{"formula": "defect chalcopyrite Ga₂HgSe₄", "xc": "GLLB-SC", "electron effective mass [electron masses]": 0.14}
{"formula": "TiO₂-II", "sg": "Pbcn", "case": "-1% uniaxial strain along [010]", "xc": "r2SCAN meta-GGA", "remark": "doubtful", "electron effective mass [electron masses]": 2.00, "experimental value": "unstrained TiO2 (anatase, I41/amd): electron mass 1 m_e (single crystal)"}
{"formula": "PtHfS₄", "sg": "P3m1", "case": "on the lattice of HfSnS4", "xc": "r2SCAN+rVV10", "electron effective mass [electron masses]": 0.66}
{"formula": "Sc4InB2N7", "sg": "Cm", "case": "+1% biaxial strain in the (001) plane", "xc": "DFT (PBE)", "electron effective mass [electron masses]": 0.75}
{"formula": "Al₂Y₃InN₆", "sg": "P3m1", "xc": "rSCAN", "electron effective mass [electron masses]": 0.21}
{"formula": "cuprite Cu₂O", "case": "+4.5% shear strain between [001] and [110]", "xc": "DFT (PBE)", "electron effective mass [electron masses]": 0.97, "experimental value": "unstrained Cu2O (cuprite, Pn-3m): electron mass 0.99 m_e"}
{"formula": "HgMgBr₄", "sg": "P4̄m2", "xc": "PBE+D3(BJ)", "electron effective mass [electron masses]": 0.42}
{"formula": "cubic perovskite PbRbCl₃", "case": "at 1 GPa", "xc": "vdW-DF2", "electron effective mass [electron masses]": 0.26}
{"formula": "SnGe₂SiO₈", "sg": "Cmmm", "xc": "DFT (PBEsol)", "electron effective mass [electron masses]": 0.25}
{"formula": "Na₂H₂SbCl", "sg": "Pm", "xc": "DFT (PBE)", "electron effective mass [electron masses]": 0.19}
{"formula": "SnSi₄Ge₅", "sg": "I4̄", "case": "+2% uniaxial strain along [100], other dimensions held", "xc": "r2SCAN meta-GGA", "remark": "doubtful", "electron effective mass [electron masses]": 0.27}
{"formula": "TiHfY₂O₇", "sg": "Cm", "xc": "rSCAN", "remark": "doubtful", "electron effective mass [electron masses]": 6.48}
{"formula": "Cd₃HgS₄", "sg": "Pm", "case": "at 4.5 GPa", "xc": "DFT (PBEsol)", "electron effective mass [electron masses]": 0.09}
{"formula": "Al₃PAs₂", "sg": "P3m1", "case": "+1.5% biaxial strain in the (11-20) plane, other dimensions held", "xc": "DFT (PBEsol)", "remark": "doubtful", "electron effective mass [electron masses]": 0.33}
{"formula": "BaPbN2C2S2Cl2", "sg": "Pm", "xc": "DFT (PBEsol)", "electron effective mass [electron masses]": 0.80}
{"formula": "anti-CdCl2-type Cs₂O", "case": "-3.6% biaxial strain in the (0001) plane, other dimensions held", "xc": "MS2", "electron effective mass [electron masses]": 0.40}
{"formula": "Al2GeSiO7", "sg": "Cm", "xc": "r2SCAN+D3(BJ)-ATM", "electron effective mass [electron masses]": 0.46}
{"formula": "GeSiC₂", "sg": "P6₃mc", "xc": "DFT (PBEsol)", "electron effective mass [electron masses]": 0.37}
{"formula": "LaCo3B4O12", "sg": "R32", "case": "+3% biaxial strain in the (0001) plane", "xc": "DFT (PBEsol)", "electron effective mass [electron masses]": 1.68}
{"formula": "rock salt MgO", "case": "-2.4% biaxial strain in the (001) plane", "xc": "r2SCAN meta-GGA", "electron effective mass [electron masses]": 0.36}
{"formula": "wurtzite MgSe", "sg": "P63mc", "case": "+5.4% shear strain between [0001] and [11-20]", "xc": "DFT (PBEsol)", "electron effective mass [electron masses]": 0.19}
{"formula": "Sn₂LaKO₆", "sg": "P4/mmm", "case": "+3% uniaxial strain along [001]", "xc": "DFT (PBEsol)", "electron effective mass [electron masses]": 0.20}
{"formula": "AgLi₅O₂S", "sg": "P4/mmm", "case": "+0.75% uniaxial strain along [100]", "xc": "DFT (PBEsol)", "remark": "doubtful", "electron effective mass [electron masses]": 0.74}
{"formula": "Li₂SiO₃", "sg": "Cmc2₁", "xc": "DFT (PBE)", "electron effective mass [electron masses]": 0.54}